{"formula": "zinc-blende GaBi", "sg": "F-43m", "case": "(110) surface, 6.7 Å film", "xc": "DFT-r2SCAN", "N(E) within ~0.2 eV of EF [states/eV per atom]": 0.121}
{"formula": "Heusler Co2NiGe", "sg": "Fm-3m, cubic", "case": "(110) face, slab thickness = 4.0 Å", "xc": "DFT-PBEsol", "remark": "doubtful", "N(E) within ~0.2 eV of EF [states/eV per atom]": 1.215}
{"formula": "rhombohedral CuZn", "sg": "R-3m, rhombohedral", "case": "(10-10) face, slab thickness = 6.0 Å", "xc": "rev-vdW-DF2", "remark": "doubtful", "N(E) within ~0.2 eV of EF [states/eV per atom]": 0.349}
{"formula": "orthorhombic Ba3LaAs2", "sg": "Immm, orthorhombic", "xc": "DFT-r2SCAN", "N(E) within ~0.2 eV of EF [states/eV per atom]": 0.774}
{"formula": "C49 zirconium disilicide", "case": "(001) face, slab thickness = 3.7 Å", "xc": "DFT (LDA)", "N(E) within ~0.2 eV of EF [states/eV per atom]": 0.580}
{"formula": "TiSe", "sg": "Pnma", "case": "(100) surface, 12.8 Å film", "xc": "DFT-PBE", "N(E) within ~0.2 eV of EF [states/eV per atom]": 0.897}
{"formula": "Au2SnTe3", "sg": "Imm2", "case": "(100) surface, 6.8 Å film", "xc": "DFT-PBE", "N(E) within ~0.2 eV of EF [states/eV per atom]": 0.299}
{"formula": "alpha-zirconium monosilicide", "sg": "Pnma, orthorhombic", "case": "(100) face, slab thickness = 13.9 Å", "xc": "AM05", "N(E) within ~0.2 eV of EF [states/eV per atom]": 0.514}
{"formula": "orthorhombic ordered W0.5Mo0.5", "sg": "Cmmm, orthorhombic", "case": "(100) face, slab thickness = 4.8 Å", "xc": "DFT-PBE", "N(E) within ~0.2 eV of EF [states/eV per atom]": 2.001}
{"formula": "RbFeS2", "sg": "C2/c", "experimental value": "ordered moment = 1.83 μB (for Fe, ordered moment quoted from Bronger and co-workers)", "xc": "DFT-PBEsol", "N(E) within ~0.2 eV of EF [states/eV per atom]": 0.720, "spin polarization ratio near the Fermi energy [%]": -66.06, "maximum local spin moment [μB]": 0.694}
{"formula": "cubic elemental ruthenium", "sg": "Fm-3m, cubic", "case": "(111) face, slab thickness = 19.6 Å", "xc": "WC+SOC", "N(E) within ~0.2 eV of EF [states/eV per atom]": 1.193}
{"formula": "LiNiSSe", "sg": "P3m1", "xc": "DFT-PBE", "N(E) within ~0.2 eV of EF [states/eV per atom]": 0.656}
{"formula": "C54 titanium disilicide", "sg": "Fddd, orthorhombic", "case": "(001) face, slab thickness = 6.4 Å", "xc": "DFT-PBE", "N(E) within ~0.2 eV of EF [states/eV per atom]": 0.921}
{"formula": "TaNi2", "sg": "I4/mmm", "case": "(110) surface, 9.0 Å film", "xc": "DFT-PBEsol", "N(E) within ~0.2 eV of EF [states/eV per atom]": 0.621}
{"formula": "2H-tantalum disulphide", "xc": "DFT (LDA)", "N(E) within ~0.2 eV of EF [states/eV per atom]": 0.762}
{"formula": "HfTiSi2", "case": "(010) film, about 10 Å thick (on the ordered crystal's own axes), with Nb for the outermost Hf", "xc": "DFT-PBE", "N(E) within ~0.2 eV of EF [states/eV per atom]": 0.686, "spin polarization ratio near the Fermi energy [%]": -6.23, "maximum local spin moment [μB]": 0.107}
{"formula": "rhombohedral CdMnSSe", "sg": "R3m, rhombohedral", "case": "(11-20) face, slab thickness = 7.6 Å", "xc": "DFT (LDA)", "remark": "not the ground state", "N(E) within ~0.2 eV of EF [states/eV per atom]": 0.166, "spin polarization ratio near the Fermi energy [%]": 0.73, "maximum local spin moment [μB]": 4.620}
{"formula": "hexagonal IrPtAu2", "sg": "P-6m2, hexagonal", "case": "(11-20) face, slab thickness = 8.3 Å", "xc": "DFT-PBE", "remark": "doubtful", "N(E) within ~0.2 eV of EF [states/eV per atom]": 1.119}
{"formula": "tetragonal ZrFePdSi2", "sg": "I-4m2, tetragonal", "xc": "DFT-PBE", "N(E) within ~0.2 eV of EF [states/eV per atom]": 0.548, "shear modulus (VRH average) [GPa]": 88.65, "polycrystalline Young's modulus (Hill) [GPa]": 227.3, "C11 [GPa]": 266.9, "C12 [GPa]": 126.2, "C13 [GPa]": 117.8}
{"formula": "hexagonal MoRu", "sg": "P-6m2, hexagonal", "xc": "DFT (LDA)", "N(E) within ~0.2 eV of EF [states/eV per atom]": 0.893, "mean Fermi velocity ⟨vF⟩ [10⁵ m/s]": 5.133}
{"formula": "trigonal TiWC", "sg": "P3m1, trigonal", "case": "(11-20) face, slab thickness = 6.0 Å", "xc": "DFT (LDA)", "N(E) within ~0.2 eV of EF [states/eV per atom]": 0.889}
{"formula": "orthorhombic Ti3MoN2", "sg": "Imm2, orthorhombic", "case": "(100) face, slab thickness = 8.3 Å", "xc": "DFT-PBE", "N(E) within ~0.2 eV of EF [states/eV per atom]": 0.766}
{"formula": "rhombohedral HfNbC2", "sg": "R-3m, rhombohedral", "case": "(10-10) face, slab thickness = 5.5 Å", "xc": "DFT-PBEsol", "N(E) within ~0.2 eV of EF [states/eV per atom]": 0.573}
{"formula": "rhombohedral ZrTaC2", "sg": "R-3m, rhombohedral", "case": "(10-10) face, slab thickness = 3.7 Å", "xc": "DFT-PBE", "N(E) within ~0.2 eV of EF [states/eV per atom]": 0.356}
{"formula": "monoclinic Al2Cu", "sg": "P2/m, monoclinic", "case": "(001) face, slab thickness = 13.1 Å", "xc": "DFT (LDA)", "N(E) within ~0.2 eV of EF [states/eV per atom]": 0.373}
{"formula": "hcp Hf", "sg": "P63/mmc", "xc": "DFT-PBE", "N(E) within ~0.2 eV of EF [states/eV per atom]": 0.797}
{"formula": "rock-salt zirconium(III) nitride", "sg": "Fm-3m, cubic", "case": "(001) face, slab thickness = 6.8 Å", "xc": "DFT-PBEsol", "N(E) within ~0.2 eV of EF [states/eV per atom]": 0.314}
{"formula": "chromium gallium carbide MAX phase", "xc": "DFT-r2SCAN", "N(E) within ~0.2 eV of EF [states/eV per atom]": 0.710}
{"formula": "orthorhombic ordered Zr0.5Ti0.5Si", "sg": "Pmc21, orthorhombic", "case": "(010) face, slab thickness = 10.3 Å", "xc": "PW91", "N(E) within ~0.2 eV of EF [states/eV per atom]": 0.717}
{"formula": "tetragonal Ru2PtNi2Al5", "sg": "P4/mmm, tetragonal", "case": "(110) face, slab thickness = 6.4 Å", "xc": "DFT-r2SCAN", "N(E) within ~0.2 eV of EF [states/eV per atom]": 0.413}
{"formula": "palladium ditelluride", "case": "(10-10) surface slab, ≈10 Å thick, Te → S substitution at the outermost Te sites", "xc": "DFT (LDA)", "N(E) within ~0.2 eV of EF [states/eV per atom]": 0.473}
{"formula": "cubic Sc2PtLi", "sg": "Fm-3m, cubic", "xc": "DFT-PBE", "N(E) within ~0.2 eV of EF [states/eV per atom]": 0.751, "mean Fermi velocity ⟨vF⟩ [10⁵ m/s]": 2.342}